Calculated properties

Formula & Symmetry & System & Theory & Remark & Volume [Å³/atom] & measured \\
\hline
KNaCr2Se4 & C2/m & no spin & SCAN & - & 19.8 & - \\
Sr2HgH6 & I4/mmm & - & PET-OMAD-S (machine-learned potential) & - & 12.4 & - \\
scheelite-type ZrGeO4 & - & - & PET-MAD-S 1.6+D3(BJ) (machine-learned potential) & - & 10.4 & volume = 10.41 Å³/atom (diffraction) \\
Cr3AgN & #115 & - & PET-OMat-S (machine-learned potential) & doubtful & 11.8 & - \\